With DFT-HSE06, we obtain for ordered AlW₀.₅Mo₀.₅ [P4mm, No. 99] (remark: without LO-TO splitting) a highest zone-center phonon of 373 cm-1.

Calculations on YRhC2 [Amm2] (-2% uniaxial strain along [010]) with PET-MAD-S 1.6 (machine-learned potential) (remark: without LO-TO splitting) yield a highest zone-center phonon of 1442 cm-1.

Calculations on Ag1 Ba2 Cu1 [R3m, No. 160] with DFT-r2SCAN (remark: without LO-TO splitting) yield a highest zone-center phonon of 136 cm-1.

Calculations on Ag1 Cd1 Na1 O4 Sn1 [I4̄, No. 82] with DFT-r2SCAN (remark: without LO-TO splitting) yield a highest zone-center phonon of 648 cm-1.

Calculations on stannite Cu₂ZnSiTe₄ [I4̄2m, No. 121] (uniaxially strained by +1.5% along [110], zero transverse strain) with DFT-r2SCAN (remark: without LO-TO splitting) yield a highest zone-center phonon of 341 cm-1.

As measured, unstrained ZnSe (zincblende, F-43m) has a highest zone-centre phonon of 207 cm⁻¹ (Raman scattering). Calculations on wurtzite ZnSe (ε_biax = -1.5% in the (101̄0) plane) with DFT-PBEsol (remark: without LO-TO splitting) yield a highest zone-center phonon of 225 cm-1.

Calculations on Hf2PtS5Se [P3m1] (+2% uniaxial strain along [1-100]) with HSE06+D3(BJ) (remark: without LO-TO splitting) yield a highest zone-center phonon of 355 cm-1.

Calculations on Br6 Ni1 Ra1 [R3̄m, No. 166] (fixed RaPdBr₆ cell) with DFT-PBEsol (remark: without LO-TO splitting) yield a highest zone-center phonon of 252 cm-1.